compound, symmetry, system, experiment, theory, result
ZnAs, Pbca, -, "thermal conductivity 2 W/(m K) (295 K, total conductivity measured at 2-400 K)", PET-MAD-S 1.6 (machine-learned potential), average κ_L at 300 K 3.371 W/(m K); average lattice thermal conductivity of the isotopically pure crystal at 300 K 3.388 W/(m K)
AgMn₂InTe₄, I4̄2m, -, -, r2SCAN+SOC, max. atomic spin moment m_s 4.359 μ_B; maximum magnitude of the site-projected orbital moment 0.017 μ_B
L12 CrPt₃, -, +1.5% (001) biaxial strain, unstrained Cr0.25Pt0.75 (Pm-3m): saturation moment per atom 0.63 μB (spontaneous magnetization), LAK, magnetic moment 0.9 μB/atom
Pt₃Cd₂Cu, P3̄m1, -, -, r2SCAN meta-GGA, crystallographic density D_x 15.20 g/cm3; mean NN distance 2.732 Å; cell parameter a 2.878 Å; mean distance between the cadmium site and the 12 closest atoms 2.866 Å